Calculated properties

According to PBEsol+D3(BJ), Ga7AlS8 (P3m1) (+2% biaxial strain in the (0001) plane) has a calculated band-gap energy of 1.27 eV.
According to OFR2, WTa2VC3 (R3m) (remark: doubtful: it includes the strain energy of another functional's geometry) has a formation energy of -0.48 eV atom⁻¹.
At the HISS level, TaPt3TeSe7 (Pm) shows a calculated band-gap energy of 0.00 eV.
According to PBEsol+DMFT, CoSr2Ge (R3m) (ε_[0001] = +2%, uniaxial) has a max. long-lived d moment (PM state) of 0.324 μ_B, a largest instantaneous d-shell moment m_inst of 1.420 μ_B and a m*/m_band of 1.307.
According to PET-OMat-S (machine-learned potential), CuPtBa2 (R3m) ((0001) biaxial strain, ε = -0.75%) has an E_strain of 1.022 meV atom⁻¹ and an avg. in-plane stress (+ = tension) of -0.577 GPa.
According to r2SCAN meta-GGA, Mo3Ta (Immm) (ε_[001] = -2%, uniaxial) has an a-axis lattice constant of 3.201 Å, a length of lattice vector b of 4.550 Å, a cell parameter along the c axis of 8.837 Å, a density of 12.10 g/cm^3, a nearest-neighbor distance averaged over all atoms of 2.714 Å and a shortest Ta nearest-neighbour distance of 2.757 Å.
At the DFT-LDA level, Mn2YB2 (I4/mmm) shows a magnetic moment of 0.26 μ_B/atom.
According to HSE06+D3(BJ), ZrHf4S10 (C2/m) (applied [010]–[001] shear of +3%) has a calculated minimum direct energy gap of 1.793 eV.
At the HSE06+BSE level, YLiO2 (P4/nmm) (lattice fixed to that of LiBiO2) shows a reflectance R at λ = 589 nm of 10.53 % and a n(589 nm) of 1.961.
According to HSE06 hybrid DFT, Cu4Ni3Co (Cmm2) (remark: doubtful: the cell isn't fully relaxed) has an average DOS within approximately ±0.2 eV of the Fermi level of 0.255 states/eV per atom, a spin polarisation of the electronic states near the Fermi level of -10.24 % and a highest spin magnetic moment among all atomic sites of 2.387 μ_B.
At the r2SCAN+SOC level, pyrite-type germanium dioxide shows a cell volume per atom of 8.6 Å³/atom. In the lab, GeO2 (P42/mnm) shows a volume of 9.23 Å³/atom (diffraction).
According to r2SCAN+rVV10, MnTl2SiTe4 (I-42m) has an effective mass of electrons of 0.46 m_e.
According to DFT-LDA, Zn8S3Se4Te (P4/mmm) (remark: doubtful: it includes the strain energy of another functional's geometry) has a formation energy of -0.41 eV atom⁻¹.
At the DFT (PBEsol) level, Al8PAs3Sb4 (C2) (ε_[010] = -1.5%, uniaxial) shows a cell volume per atom of 25.4 Å³/atom.
According to SevenNet-0 (machine-learned potential), delafossite silver gallium oxide (R-3m) has a compression modulus of 128 GPa. In experiments on AgGaO2 (R-3m), the bulk modulus is 172 GPa (delafossite, powder, high-pressure X-ray diffraction).
According to r2SCAN+D3(BJ), Ag2PF8 (C2/m) has a cell volume per atom of 13.3 Å³/atom.
At the r2SCAN meta-GGA level, Hf3B4 (Immm) (pressure: 5 GPa) shows an a-axis lattice constant of 3.159 Å, a length of lattice vector b of 3.469 Å, a cell parameter along the c axis of 14.50 Å, a density of 12.10 g/cm^3, a nearest-neighbor distance averaged over all atoms of 2.111 Å and a shortest Hf nearest-neighbour distance of 2.464 Å.
According to MACE-MPA-0 (machine-learned potential), Sn3Ge (I-42d) has a formation energy of 0.08 eV atom⁻¹.
At the DFT (PBEsol) level, Sc2S (P63mc) (pressure: 1 GPa) shows a cell volume per atom of 19.7 Å³/atom.
At the AM05 level, In2Ni3 (Fddd) shows an average DOS within approximately ±0.2 eV of the Fermi level of 0.680 states/eV per atom.
According to GW (G0W0 from r2SCAN), SnHf2GeO8 (Cmmm) (lattice fixed to that of Hf2TiGeO8) has a calculated band-gap energy of 4.34 eV.
At the r2SCAN-L level, Cr2B (I4/mcm) (at 3 GPa) shows a cell volume per atom of 9.1 Å³/atom. When Cr2B (I4/mcm) at ambient pressure is measured, the volume is 9.67 Å³/atom (diffraction).
At the DFT (PBEsol) level, Co3Ru2Si10 (R-3m) shows an average DOS within approximately ±0.4 eV of the Fermi level of 0.362 states/eV per atom.
At the DFT (PBEsol) level, Sc4InN5 (I4/m) shows a Θ_D (elastic) of 756.6 K.
At the DFT (PBEsol) level, NaKRbP (P63mc) shows a direction-averaged hole mass m_h (harmonic mean) of 1.000 m_e, a polycrystalline shear modulus in the Voigt-Reuss-Hill approximation of 10.18 GPa, a Young's modulus E in the Hill approximation of 25.46 GPa, an elastic tensor component C11 of 35.08 GPa and an elastic tensor component C12 of 12.29 GPa.
At the DFT (PBEsol) level, NiPdCo2Ru4 (Amm2) shows an average DOS within approximately ±0.2 eV of the Fermi level of 1.320 states/eV per atom, a spin polarisation of the electronic states near the Fermi level of -1.91 %, a polycrystalline shear modulus in the Voigt-Reuss-Hill approximation of 119.3 GPa, a Young's modulus E in the Hill approximation of 312.5 GPa, a highest spin magnetic moment among all atomic sites of 1.141 μ_B and an isotropic Poisson ratio (VRH) of 0.310.
According to HSE06 hybrid DFT, molybdenum diphosphide (Cmc21) ((001) biaxial strain, ε = +0.8%) has an average DOS within approximately ±0.2 eV of the Fermi level of 0.122 states/eV per atom, an E_strain of 2.455 meV atom⁻¹ and an avg. in-plane stress (+ = tension) of 3.324 GPa.
According to DFT (PBEsol), Zr2GeC (P63/mmc) (lattice fixed to that of Zr2PbC) has an average DOS within approximately ±0.2 eV of the Fermi level of 0.437 states/eV per atom.
At the PET-OMat-S (machine-learned potential) level, GaAu2PtSc4 (R-3m) shows a polycrystalline shear modulus in the Voigt-Reuss-Hill approximation of 33.53 GPa, a Young's modulus E in the Hill approximation of 90.57 GPa, an elastic tensor component C11 of 151.9 GPa, an elastic tensor component C12 of 85.32 GPa, an elastic tensor component C13 of 67.59 GPa and an elastic tensor component C33 of 164.4 GPa.
According to DFT (PBEsol), Co2Ta (Fd-3m) has an average DOS within approximately ±0.2 eV of the Fermi level of 1.399 states/eV per atom, a spin polarisation of the electronic states near the Fermi level of -16.28 % and a highest spin magnetic moment among all atomic sites of 0.305 μ_B.
According to HSE06 hybrid DFT, Zn2Sb2O7 (C2/m) (ε_[001] = +1.2%, uniaxial) has a longest Sb bond length in the first coordination shell of 2.013 Å and an average lateral strain of -0.429 %.
At the rVV10 level, C10H12N2O8S2 (P-1) (pressure: 1.5 GPa) shows a calculated band-gap energy of 3.41 eV.